DFT results

| Formula | Space group | Case | Method | Remark | Result | experimental value |
|---|---|---|---|---|---|---|
| NiMg₄O₅ | I4/mmm, no. 139 | - | r²SCAN+U | - | largest atomic moment 1.66 μB; magnetisation 0.00 T; lead of parallel spins over the best other order -84 meV per magnetic atom | - |
| Ag2MgIn4Te4Se4 | P-42m | gap: HSE06, wavelength: 248, period: 100, width: 30, height: 150 | Meep, on r²SCAN+D4 with the gap of HSE06 | - | wire-grid extinction ratio at 248 nm 46.6 dB; wire-grid transmittance at 248 nm 40 % | - |
| HfN | P6₃/mmc, no. 194 | spin-orbit: if heavy | the Boltzmann equation for a metal (on r²SCAN's electron-phonon coupling, with PBEsol's spin-orbit correction) | - | phonon-limited resistivity at 300 K 32.64 μΩ cm; phonon-limited resistivity at 300 K along the best direction in r2SCAN, with any correction for spin-orbit coupling 20.51 μΩ cm; ratio of the highest to the lowest resistivity by direction in r2SCAN, with any correction for spin-orbit coupling 2.26; mean free path of electrons at 300 K in r2SCAN, with any correction for spin-orbit coupling 15.3 nm; Drude lifetime of the electrons at 300 K in r2SCAN, with any correction for spin-orbit coupling 24.2 fs; resistivity at 300 K of a square wire 8 nm wide in r2SCAN, with any correction for spin-orbit coupling 39.4 μΩ cm | HfN (fcc, Fm-3m): resistivity 33 μΩ cm |
| CoBaN | Pnma, no. 62 | - | DFT (r2SCAN) | - | shear modulus 26 GPa; Young's modulus 69 GPa | - |
| CaTi2O4 | Cmcm | - | r²SCAN+U | - | computed band gap 1.3 eV | - |
| SnHgCaSr | P4/nmm, no. 129 | - | DFT (r2SCAN) | - | formation energy -0.7 eV per atom | - |
| MoBa₂O₅ | Pna2₁, no. 33 | - | DFT (r2SCAN) | - | bulk modulus 68 GPa | - |
| rhombohedral AlF₃ | - | - | DFT (r2SCAN) | - | volume 11 Å³ per atom | volume 10.92 Å³/atom (diffraction) |
| YHf3C4 | Pm-3m | (211) surface | DFT (r2SCAN) | - | surface energy 2.1 J/m² | - |
| RuReB₄ | Pmma, no. 51 | - | DFT (r2SCAN) | - | formation energy -0.4 eV per atom | - |
| NbFeO₄ | C2/m, no. 12 | - | r²SCAN+U | - | lead of parallel spins over the best other order -86 meV per magnetic atom | - |
| InCd₁₂Na | Ima2, no. 46 | - | DFT (r2SCAN) | - | density 7.41 g/cm³; energy above competing phases 21 meV/atom; cohesive energy 1.20 eV/atom; states at Fermi level 0.17 per eV per atom | - |
| Al₃MgGeN₅ | P2₁, no. 4 | - | DD-r²SCANH with spin-orbit coupling | - | computed band gap 5.8 eV | - |
| VO₂(R) | - | double counting: following, bands: r2scan, kelvin: 600, wavelength: 633 | r²SCAN+DMFT at 600 K with no U on the anions, paramagnetic, from the conductivity under 0.5 eV | - | plasma energy of the conductivity under 0.5 eV by DMFT 3.63 eV | - |
| Re2IrAl3Ge2 | P4mm | - | DFT (r2SCAN) | - | volume 14 Å³ per atom | - |
| Bi₃SiS₆ | Cmc2₁, no. 36 | (110) surface plane | r²SCAN+rVV10 | - | ionization energy 5.4 eV | - |
| PtHg2 | P4/mmm | - | phonons alone in r²SCAN, at 300 K | - | mean free path of electrons at 300 K in r2SCAN 15.6 nm | - |
| CuRbSe₄ | P2₁2₁2₁, no. 19 | - | r²SCAN+rVV10 | - | volume 27 Å³ per atom | - |
| Y₂S₃ | R3̄c, no. 167 | - | TASK | - | computed excess of the least direct gap over the band gap in TASK 0.23 eV | - |
| Ag₂Ni₃Mn₃FePdAs₂O₂₄P₄ | C2, no. 5 | temperature: 300 | r²SCAN+U | without scattering by spins | lattice thermal conductivity in its best direction at 300 K by the Boltzmann equation in r2SCAN+U 1.56 W/(m K); mean lattice thermal conductivity with one isotope of each element at 300 K by the Boltzmann equation in r2SCAN+U 1.33 W/(m K); lattice thermal conductivity along a at 300 K by the Boltzmann equation in r2SCAN+U 1.51 W/(m K); lattice thermal conductivity along b at 300 K by the Boltzmann equation in r2SCAN+U 1.13 W/(m K); lattice thermal conductivity along c at 300 K by the Boltzmann equation in r2SCAN+U 1.29 W/(m K) | - |
| Ru₃ThSi₂ | P6₃/mcm, no. 193 | - | r²SCAN, from the Fermi surface | - | mean plasma frequency 4.35 eV | - |
| RuRhLaSrO₆ | Pm, no. 6 | double counting: following, bands: r2scan, kelvin: 600 | r²SCAN+DMFT at 600 K | - | resistivity's change with a tenth of the assumed scattering rate 11 %; paramagnet's power factor at 600 K by DMFT 0.0 μW/(cm K²); paramagnet's electronic thermal conductivity at 600 K by DMFT 0.2 W/(m K) | - |
| Lu₂Pb₄O₇ | P4̄2m, no. 111 | - | DFT (r2SCAN) | - | bulk modulus 34 GPa | - |
| hexagonal GaYO₃ | P6₃cm, no. 185 | temperature: 300 | DFT (r2SCAN) | - | lattice thermal conductivity along c at 300 K by the Boltzmann equation in r2SCAN 14.47 W/(m K) | - |
| Ni₃MgCa₄H₁₂ | Im3̄m, no. 229 | - | DFT (r2SCAN) | - | contrast of the reflectance between polarisations at 633 nm 0 points; mean ε2 of the transitions between bands from 800 to 2500 nm 5.8; mean absorption of a small sphere in water from 700 to 1350 nm 14.8 μm² per μm³; mean absorption of a small sphere in water from 400 to 700 nm 30.0 μm² per μm³ | - |
| GdB₂ | P6/mmm, no. 191 | - | DFT (r2SCAN) | - | bulk modulus 150 GPa | - |
| Sn₄SbPTe₄ | C2/m, no. 12 | (312̄) surface plane | DFT (r2SCAN) | - | ionization energy 4.2 eV | - |
| B₂PS | P3̄m1, no. 164 | - | hybrid DFT (HSE06) | - | computed band gap 1.7 eV | - |
| Ba4CaSb3O12 | Im-3m | (210) surface | DFT (r2SCAN) | - | work function 2.9 eV | - |
| Ni₂CaO₄ | Pbcm, no. 57 | - | DFT (r2SCAN) | - | formation energy -1.7 eV per atom | - |
| Fe2CoNi3Pt3 | C2 | - | DFT (r2SCAN) | - | largest atomic moment 3.25 μB; magnetisation 1.17 T; size of the spin polarisation at Fermi level 60 %; lead of parallel spins over the best other order 67 meV per magnetic atom | - |
| Ta₂B | I4/m, no. 87 | spin-orbit: if heavy | Ziman's formula (on r²SCAN's electron-phonon coupling, with PBEsol's spin-orbit correction) | - | rise of the phonon-limited resistivity with temperature at 300 K in r2SCAN, with any correction for spin-orbit coupling 0.384 % per K | - |